Simulation summary

TaGe2 (space group P6222), at 20 GPa / DFT (r2SCAN) / volume 14.5 Å³ per atom [experiment: TaGe2 (P6222) at ambient pressure: volume = 15.79 Å³/atom (diffraction)]
CuAl3As2Te2 (space group P-4m2) / DFT-PBEsol / Debye characteristic temperature from elastic data 296.1 K
Hf2S6Si (space group P-31m, trigonal) / PET-MAD-S 1.6+D3(BJ) (machine-learned potential) / K_0 32 GPa
LaO4Sr (space group Cm, monoclinic), +1.5% biaxial strain in the (100) plane / DFT-PBEsol / lowest q = 0 optical phonon frequency ν_opt (minus sign if imaginary) 98.97 cm^-1
Zr2Cu2Ag2InAl (space group P-4m2) / MACE-MPA-0 (machine-learned potential) / VRH shear modulus G 45.28 GPa / Hill-averaged Young's modulus 121.0 GPa / C11 198.8 GPa / C12 65.23 GPa / C13 105.0 GPa / C33 158.1 GPa
Ti2NbV2Fe (space group C2/m), -3% biaxial strain in the (100) plane / optB86b-vdW (remark: doubtful: the average over energy may be far from the value at the Fermi level itself, and can even change the other way) / D(E) averaged from about 0.2 eV below to about 0.2 eV above E_F 0.906 states/eV per atom
CdHg3STe3 (space group R3m, rhombohedral) / DFT-PBEsol / volume 32.0 Å³ per atom
AuBaGe2Si (space group I4mm, tetragonal) / MACE-MPA-0 (machine-learned potential) / C44 33.00 GPa / Poisson's ratio (Voigt–Reuss–Hill average) 0.312 / isotropic aggregate V_P 3.614 km/s / polycrystalline shear wave velocity 1.888 km/s / Debye characteristic temperature from elastic data 221.7 K
Al2Au2Se3Te (space group C2, monoclinic) / SevenNet-0+D3(BJ) (machine-learned potential) (remark: doubtful: it relaxed to a cell whose proportions differ from the given one's by over 8%; without LO-TO splitting) / ω_max(Γ) 351 cm^-1
Ni3Sn (space group I4/mmm, tetragonal) / DFT (LDA) / volume 12.1 Å³ per atom [experiment: Ni3Sn (Fm-3m): volume = 13.37 Å³/atom (diffraction)]
O4PtSn (space group Fdd2, orthorhombic) / DFT-PBEsol / formation energy from the elements -1.17 eV atom⁻¹
HfRuVN3 (space group Imm2), on the lattice of HfTiVN3 / hybrid DFT (HSE06) (remark: doubtful: the cell isn't fully relaxed) / magnetic moment per atom 0.33 μB per atom
OSr (space group P63/mmc, hexagonal), started as wurtzite / PET-OMAD-S (machine-learned potential) / volume 19.8 Å³ per atom [experiment: OSr (Fm-3m): volume = 14.99 Å³/atom (diffraction)]
Al3As4In3N2 (space group P3m1, trigonal) / MACE-MPA-0 (machine-learned potential) / C44 25.55 GPa / Poisson's ratio (Voigt–Reuss–Hill average) 0.335 / hardness (Vickers, empirical estimate) 4.250 GPa / isotropic aggregate V_P 4.862 km/s / polycrystalline shear wave velocity 2.423 km/s / Debye characteristic temperature from elastic data 290.0 K
SSe3Y4 (space group Pm-3m, cubic) / hybrid DFT (HSE06) (remark: doubtful: it includes the strain energy of another functional's geometry) / formation energy from the elements -2.00 eV atom⁻¹
Mg2GeSiN4 (space group I-4) / DFT-PBEsol / lowest q = 0 optical phonon frequency ν_opt (minus sign if imaginary) 264.3 cm^-1 / direction-averaged optical dielectric constant 4.816 / n_∞ (orientational average) 2.195 / optical birefringence (extraordinary minus ordinary) 0.082